Calculated properties

[r2SCAN+D3(BJ)] monoclinic Al₅In₃P₆As₂ (C2) (remark: doubtful: it includes the strain energy of another functional's geometry): energy of mixing from In4P3As and Al4P3As in the I212121 structure = 12.59 meV/atom
[MACE-MPA-0 (machine-learned potential)] rocksalt tin monoselenide, (001) face, 12.0 Å film: surface energy = 0.09 J/m2
[r²SCAN] rhombohedral AuInO₂ (R3̄m), (101̄0) face, 5.7 Å film: surface energy = 1.44 J/m2
[PBE0] trigonal InGaN₂ (P3m1), neutral In vacancy (site 1 of 2), under +2.4% of biaxial strain in the (0001) plane (on the ordered crystal's own axes), 32-atom cell: computed widest gap near the Fermi level = 1.830 eV, computed gap between filled and empty levels = 1.830 eV, net spin moment of the cell = 3 μB, largest spin moment on one atom = 0.578 μB; vs measured: In0.5Ga0.5N (alloy, wurtzite, P63mc): band gap 1.75 eV (film, 295 K, optical absorption)
[GGA-PBEsol] zincblende cadmium selenide (F4̄3m), (110) face, 6.5 Å film: electron affinity = 4.15 eV; vs measured: CdSe (wurtzite, P63mc): electron affinity 4.95 eV (300 K)
[MACE-MPA-0 (machine-learned potential)] monoclinic SrCaNi₄As₄ (C2/m) (remark: without LO-TO splitting): highest zone-center phonon frequency = 212 cm-1
[GGA-PBEsol] orthorhombic NaAs (P2₁2₁2₁), (100) face, 14.8 Å film: surface energy = 0.54 J/m2
[r²SCAN] rhombohedral TaNbC₂ (R3̄m), B incorporated on the C sublattice, 1 in 14: density of states within about 0.4 eV of the Fermi level = 0.315 states/eV per atom
[GGA-PBEsol] ilmenite-type lithium metaarsenate, Bi incorporated on the As sublattice, 1 in 8 (remark: doubtful: it includes the strain energy of another functional's geometry): substitution energy = 2.40 eV
[revTPSS] orthorhombic HfTi₃NbN₅ (Imm2): density of states within about 0.4 eV of the Fermi level = 0.427 states/eV per atom
[r²SCAN] monoclinic sodium hydroxide, (010) face, 8.4 Å film: ionization energy = 4.46 eV
[rigid-ion Morse (force field)] monoclinic SnGeSi₄O₁₂ (C2): elastic Debye temperature = 353.2 K